In2AlAsSb2 (space group Imm2)
functional: PBE
volume: 31.7 Å³ per atom

Sr2PbSnO6 (space group I4/m)
functional: LDA
remark: doubtful
hole mass (harmonic mean over directions): 1.753 m_e

cadmium sulfide (space group P6_3mc), cell parameters taken from CdSe
functional: PET-OMAD-S (machine-learned potential)
lowest optical phonon at the zone centre (negative if imaginary): 49.86 cm⁻¹

MgZnO2 (space group R3m), at 8 GPa
functional: PBE
hole mass (harmonic mean over directions): 0.785 m_e

10H-silicon carbide (space group P3m1), ε_[1-100] = +2%, uniaxial
functional: r²SCAN
volume: 10.5 Å³ per atom
experiment: unstrained SiC (P3m1): volume = 10.34 Å³/atom (diffraction)

InGa2Al3N6 (space group P3m1)
functional: PBE
lattice constant a: 3.224 Å
lattice constant c: 15.82 Å
density: 4.891 g/cm³
mean distance to the nearest neighbour: 1.937 Å
shortest distance from Ga to its first shell of neighbours: 1.975 Å
longest distance from Ga to its first shell of neighbours: 1.976 Å

ordered Zr2Al0.5In0.5 (space group P-6m2)
functional: PET-OMAD-S (machine-learned potential)
energy of formation: -0.33 eV per atom

Co4Ag5Sn3 (space group P3m1)
functional: PBEsol
calculated band gap: 0.00 eV

BaBeTe2 (space group P3m1)
functional: HSE03
calculated smallest direct gap: 1.609 eV

Sr2Ti2Sb2OF2 (space group I4/mmm), +1.5% biaxial strain parallel to (001), zero out-of-plane strain
functional: PBE
calculated band gap: 0.00 eV

TaNb2N3 (space group I4/mmm)
functional: PBE
density of states within about 0.2 eV of the Fermi level: 0.449 states/eV per atom

Au3Cu5Sb8 (space group P-3m1)
functional: PW91
remark: doubtful: it includes the strain energy of another functional's geometry
energy of formation: 0.00 eV per atom